{"formula": "anatase O2Ti", "sg": "I41/amd, no. 141", "xc": "DFT (r2SCAN)", "transverse elastic wave velocity in the polycrystal [km/s]": 4.001, "Debye temperature ΘD from the average sound velocity [K]": 595.8, "experimental value": "O2Ti (rutile, P42/mnm): transverse speed of sound 5.04 km/s, Debye temperature 781 K (from elastic constants, averaged acoustic velocities)"}
{"formula": "MgSiAs2", "sg": "Pna21", "xc": "DFT-PBE", "transverse elastic wave velocity in the polycrystal [km/s]": 2.824, "Debye temperature ΘD from the average sound velocity [K]": 324.5}
{"formula": "Ge4Si7Sn", "sg": "Cm, no. 8", "xc": "DFT (r2SCAN)", "transverse elastic wave velocity in the polycrystal [km/s]": 3.920, "Debye temperature ΘD from the average sound velocity [K]": 460.2}
{"formula": "wurtzite InP", "sg": "P63mc, no. 186", "xc": "Vashishta (force field)", "transverse elastic wave velocity in the polycrystal [km/s]": 2.608, "Debye temperature ΘD from the average sound velocity [K]": 293.2, "experimental value": "InP (F-43m): Debye temperature 422 K (300 K, calorimetric); InP (zincblende, F-43m): transverse speed of sound 3.1 km/s (300 K)"}
{"formula": "LuO4Ta", "sg": "Pc, no. 7", "xc": "DFT (LDA)", "transverse elastic wave velocity in the polycrystal [km/s]": 2.714, "Debye temperature ΘD from the average sound velocity [K]": 399.1}
{"formula": "NbTi", "sg": "Cmmm, no. 65", "xc": "DFT-PBEsol", "transverse elastic wave velocity in the polycrystal [km/s]": 2.322, "Debye temperature ΘD from the average sound velocity [K]": 304.1, "experimental value": "Ti0.5Nb0.5 (alloy, Im-3m): Debye temperature 236 K (calorimetric, read from smoothed curve through measured data, low-temperature specific heat)"}
{"formula": "MgPd", "sg": "P4/mmm, no. 123", "xc": "DFT-PBE", "transverse elastic wave velocity in the polycrystal [km/s]": 2.223, "Debye temperature ΘD from the average sound velocity [K]": 291.8}
{"formula": "In2N5Sc2Y", "sg": "P-1, no. 2", "xc": "SevenNet-l3i5 (machine-learned potential)", "transverse elastic wave velocity in the polycrystal [km/s]": 3.771, "Debye temperature ΘD from the average sound velocity [K]": 533.9}
{"formula": "MoN2Ti", "sg": "P-3m1, no. 164", "xc": "PET-OMat-S (machine-learned potential)", "transverse elastic wave velocity in the polycrystal [km/s]": 5.026, "Debye temperature ΘD from the average sound velocity [K]": 772.8}
{"formula": "open-framework Si (Si24)", "sg": "Cmcm, no. 63", "xc": "EDIP (force field)", "transverse elastic wave velocity in the polycrystal [km/s]": 3.507, "Debye temperature ΘD from the average sound velocity [K]": 418.1, "experimental value": "Si (Fd-3m): transverse speed of sound 5420 m/s, or 5.42 km/s (average value); Si (diamond, Fd-3m): Debye temperature 658 K (below 4 K)"}
{"formula": "Sr3Si2Sb4", "sg": "C2/c", "xc": "DFT-PBEsol", "transverse elastic wave velocity in the polycrystal [km/s]": 2.164, "Debye temperature ΘD from the average sound velocity [K]": 226.2}
{"formula": "CSiSn8", "sg": "Imm2, no. 44", "xc": "DFT (LDA)", "transverse elastic wave velocity in the polycrystal [km/s]": 2.202, "Debye temperature ΘD from the average sound velocity [K]": 242.3}
{"formula": "Ni2SiTa", "sg": "P4mm, no. 99", "xc": "DFT-PBE", "transverse elastic wave velocity in the polycrystal [km/s]": 1.942, "Debye temperature ΘD from the average sound velocity [K]": 279.3}
{"formula": "YAlO3", "sg": "Imma", "xc": "DFT-PBEsol", "transverse elastic wave velocity in the polycrystal [km/s]": 4.392, "Debye temperature ΘD from the average sound velocity [K]": 674.4, "experimental value": "YAlO3 (perovskite structure, Pnma): transverse speed of sound 4.57 km/s (polycrystal)"}
{"formula": "NbP", "sg": "P63/mmc, no. 194", "xc": "DFT-PBEsol", "transverse elastic wave velocity in the polycrystal [km/s]": 4.169, "Debye temperature ΘD from the average sound velocity [K]": 553.2}
{"formula": "InGaAlN3", "sg": "P63mc", "xc": "DFT (r2SCAN)", "transverse elastic wave velocity in the polycrystal [km/s]": 3.969, "Debye temperature ΘD from the average sound velocity [K]": 569.1}
{"formula": "MgZn5S6", "sg": "Pmm2", "xc": "DFT-PBEsol", "transverse elastic wave velocity in the polycrystal [km/s]": 2.818, "Debye temperature ΘD from the average sound velocity [K]": 347.7}
{"formula": "kappa-Fe3AlC", "sg": "Pm-3m", "xc": "DFT-PBEsol", "transverse elastic wave velocity in the polycrystal [km/s]": 3.989, "Debye temperature ΘD from the average sound velocity [K]": 608.9}
{"formula": "ordered CdS0.25Te0.75", "sg": "Pmm2, no. 25", "xc": "PBEsol+D3", "transverse elastic wave velocity in the polycrystal [km/s]": 1.450, "Debye temperature ΘD from the average sound velocity [K]": 155.6}
{"formula": "AgAu", "sg": "P4/mmm, no. 123", "xc": "DFT-PBEsol", "transverse elastic wave velocity in the polycrystal [km/s]": 1.524, "Debye temperature ΘD from the average sound velocity [K]": 200.5}
{"formula": "Al2AsBi", "sg": "P3m1, no. 156", "case": "on the lattice of Al2AsSb", "xc": "DFT-PBE", "remark": "doubtful: the k-mesh, or the interpolation on it, may be too coarse", "transverse elastic wave velocity in the polycrystal [km/s]": 2.125, "Debye temperature ΘD from the average sound velocity [K]": 236.9}
{"formula": "ordered AlAs0.5Sb0.5", "sg": "P-4m2, no. 115", "xc": "WC", "transverse elastic wave velocity in the polycrystal [km/s]": 2.885, "Debye temperature ΘD from the average sound velocity [K]": 323.2}
{"formula": "ordered AlP0.5As0.5", "sg": "R3m, no. 160", "xc": "DFT-PBE", "transverse elastic wave velocity in the polycrystal [km/s]": 3.803, "Debye temperature ΘD from the average sound velocity [K]": 447.9}
{"formula": "Sc", "sg": "P6/mmm, no. 191", "xc": "DFT-PBE", "transverse elastic wave velocity in the polycrystal [km/s]": 2.995, "Debye temperature ΘD from the average sound velocity [K]": 342.2, "experimental value": "Sc (P63/mmc): transverse speed of sound 3.07 km/s, Debye temperature 346.1 K (calorimetric, low-temperature heat capacity)"}
{"formula": "Ga3AlIn2N6", "sg": "P31m", "xc": "DFT-PBEsol", "transverse elastic wave velocity in the polycrystal [km/s]": 3.740, "Debye temperature ΘD from the average sound velocity [K]": 535.3}
{"formula": "AlAs3Ga2", "sg": "P3m1, no. 156", "xc": "DFT (r2SCAN)", "transverse elastic wave velocity in the polycrystal [km/s]": 3.132, "Debye temperature ΘD from the average sound velocity [K]": 364.6}
{"formula": "AlGa2P3", "sg": "I-4m2, no. 119", "xc": "DFT (LDA)", "transverse elastic wave velocity in the polycrystal [km/s]": 3.850, "Debye temperature ΘD from the average sound velocity [K]": 470.3}
{"formula": "In2GaAsSb2", "sg": "C2/m", "case": "C2 order with 50% unlike pairs", "xc": "PET-MAD-S 1.6 (machine-learned potential)", "transverse elastic wave velocity in the polycrystal [km/s]": 1.754, "Debye temperature ΘD from the average sound velocity [K]": 200.6}
{"formula": "rock-salt InN", "sg": "Fm-3m", "xc": "rev-vdW-DF2", "transverse elastic wave velocity in the polycrystal [km/s]": 3.443, "Debye temperature ΘD from the average sound velocity [K]": 486.2, "experimental value": "InN (P63mc): Debye temperature 660 K (calorimetric, fit over narrow temperature range, heat capacity Debye fit)"}
{"formula": "hcp Mg", "sg": "P63/mmc, no. 194", "xc": "DFT-PBEsol", "transverse elastic wave velocity in the polycrystal [km/s]": 3.357, "Debye temperature ΘD from the average sound velocity [K]": 394.2, "experimental value": "transverse speed of sound 3050 m/s, or 3.05 km/s (mean value), Debye temperature 403 K (calorimetric, limit T to 0 K)"}
{"formula": "SiGe", "sg": "Pmm2", "xc": "DFT (r2SCAN)", "transverse elastic wave velocity in the polycrystal [km/s]": 4.005, "Debye temperature ΘD from the average sound velocity [K]": 474.7}
{"formula": "ordered CdSe0.5Te0.5", "sg": "R3m, no. 160", "xc": "DFT-PBEsol", "transverse elastic wave velocity in the polycrystal [km/s]": 1.590, "Debye temperature ΘD from the average sound velocity [K]": 169.3}